Computed values

vdW-DF3-opt1 gives the point defect Ge<sub>C</sub> (site 2 of 4) in TiNb<sub>7</sub>Al<sub>4</sub>C<sub>4</sub> (P3m1) (doped with 6.25% germanium) a DOS within ~0.4 eV of E<sub>F</sub> of 0.382 states/eV per atom.

PET-OMat-S (machine-learned potential) gives Sc<sub>6</sub>Si<sub>2</sub>GeBr<sub>6</sub> (C2/m) (remark: doubtful: it includes the strain energy of another functional's geometry) a mixing energy relative to Sc<sub>2</sub>GeBr<sub>2</sub> and Sc<sub>2</sub>SiBr<sub>2</sub> in the R-3m structure of -0.164 meV atom⁻¹.

r2SCAN predicts that K<sub>2</sub>Sr<sub>2</sub>Ge<sub>2</sub>O<sub>7</sub> (P-3) has a CBM effective mass of 0.46 m_0.

evGW0@r2SCAN predicts that LiLa<sub>2</sub>FeO<sub>6</sub> (R-3) (remark: not the ground state) has a calculated maximum bandgap in the neighbourhood of the Fermi energy of 3.009 eV and a calculated energy gap between occupied and unoccupied states of 3.009 eV.

r2SCAN predicts that V<sub>2</sub>CS (R-3m) has a calculated band-gap energy of 0.00 eV.

PBEsol predicts that a slab cut parallel to the (11-20) plane of SrPtAs (~11 Å thick, indexed on the ordered crystal's axes) has a workfunction of 3.77 eV.

r2SCAN gives the point defect Cu<sub>Ag</sub><sup>0</sup> in AgCuAsO<sub>4</sub> (I-4) (28-atom cell, μ<sub>i</sub> = μ<sub>i</sub>(pure element)) a formation energy of 0.19 eV.

mBEEF gives Ru<sub>2</sub>BiO<sub>6</sub> (P-31m) a calculated band-gap energy of 0.00 eV.

r2SCAN+D4 predicts that the (010) surface of Mg2Au3Ag3 (Immm) (9.6 Å film) has a workfunction of 4.28 eV.

OFR2 gives the point defect Sb<sub>Ge</sub> (site 3 of 3) in ordered Ge<sub>0.625</sub>Si<sub>0.375</sub> (P-4m2) (1 out of 20) (remark: doubtful: it includes the strain energy of another functional's geometry) a substitution energy E<sub>sub</sub> of 1.01 eV.

PET-MAD-S 1.6+D3(BJ) (machine-learned potential) gives FrK<sub>2</sub>H<sub>3</sub> (P-3m1) (remark: without LO-TO splitting) a highest-frequency Γ mode without LO–TO splitting of 750 cm-1.

HSEsol predicts that Si<sub>2</sub>Se (Cmcm) has a calculated direct band gap of 0.437 eV.

PBEsol gives the point defect W<sub>Ti</sub> in Ti<sub>2</sub>Pt<sub>9</sub>In (P4/mmm) (1 out of 4) a DOS within ~0.4 eV of E<sub>F</sub> of 0.538 states/eV per atom.

r2SCAN+D3(BJ) predicts that Br substituting for Se in a sheet of Pd2Te2SeS (1 in 4) (remark: doubtful) has a workfunction of 6.13 eV.

GAM predicts that a (11-20)-oriented CdCN<sub>2</sub> surface (R-3m) (8.8 Å thick film) has a VBM depth below vacuum of 4.89 eV.

MACE-MPA-0+D3(BJ) (machine-learned potential) gives a neutral Te-on-Br antisite in Sr2TeBr2 (R-3m) (35-atom cell, from the pure elements) a formation energy of 2.18 eV.

SG4 gives a (100)-oriented PbSn<sub>4</sub>Se<sub>5</sub> surface (C2/m) (12.2 Å thick film) (remark: doubtful: it includes the strain energy of another functional's geometry) a surface formation energy of 0.33 J/m2.

DD-r2SCANH gives Ge<sub>2</sub>N<sub>2</sub>O (Cmc2<sub>1</sub>) a calculated maximum bandgap in the neighbourhood of the Fermi energy of 5.571 eV and a calculated energy gap between occupied and unoccupied states of 5.571 eV.

HSE06 gives the (0001) surface of Pu2TaRh9 (P-3m1) (20.4 Å film) a calculated band-gap energy of 0.00 eV.

rev-vdW-DF2 gives a (001)-oriented BaMgAg surface (Pnma) (4.5 Å thick film) a workfunction of 2.38 eV.

r2SCAN+rVV10 gives a (010)-oriented V<sub>4</sub>Cr<sub>3</sub> surface (Cm) (7.2 Å thick film) a DOS within ~0.2 eV of E<sub>F</sub> of 1.115 states/eV per atom.

HSE06 predicts that La<sub>2</sub>AgIn<sub>3</sub> (P3m1) has a calculated band-gap energy of 0.00 eV.

PET-MAD-S 1.6 (machine-learned potential) predicts that K<sub>2</sub>Li<sub>2</sub>ThS<sub>4</sub> (C2/m) has a bulk modulus of 34 GPa.

r2SCAN predicts that a neutral Al vacancy in La2AlSi2 (P4/mbm) (30-atom cell) has a DOS within ~0.4 eV of E<sub>F</sub> of 0.401 states/eV per atom.

r2SCAN gives the point defect V<sub>Sn</sub><sup>0</sup> (site 2 of 2) in MgZnSn<sub>3</sub>O<sub>8</sub> (Cm) (26-atom cell, μ<sub>i</sub> = μ<sub>i</sub>(pure element)) a formation energy of 11.08 eV.

HSE06 predicts that WIr3Co2 (C2/m) (remark: doubtful: it includes the strain energy of another functional's geometry) has an enthalpy of formation of -0.10 eV atom⁻¹.

HSE06+D3(BJ) gives TaNbWVS<sub>8</sub> (Pmm2) (remark: doubtful) a spin polarization around the Fermi energy of -13.09 %.

PBEsol gives a neutral Zr vacancy in ZrCoPt2 (I4/mmm) (36-atom cell, from the pure elements) a formation energy of 5.08 eV.

PBEsol predicts that a (010)-oriented Pt<sub>2</sub>B surface (Fddd) (6.4 Å thick film) has a surface formation energy of 1.76 J/m2.

rev-vdW-DF2 gives a (100)-oriented YNbSn surface (P4/nmm) (4.2 Å thick film) a workfunction of 3.60 eV.

HSE06 gives the point defect Co<sub>Sb</sub> in α-Sb<sub>2</sub>Te<sub>3</sub> (1 out of 14) a calculated maximum bandgap in the neighbourhood of the Fermi energy of 0.640 eV and a calculated energy gap between occupied and unoccupied states of 0.640 eV. In experiments on undoped Sb2Te3 (layered quintuple-layer structure, R-3m), the band gap is 0.2 eV (scanning tunneling spectroscopy).

PET-OMAD-S (machine-learned potential) predicts that the point defect Al<sub>In</sub> (site 4 of 6) in ordered InP<sub>0.5</sub>Sb<sub>0.5</sub> (Pm) (1 out of 12) has a substitution energy E<sub>sub</sub> of -0.39 eV.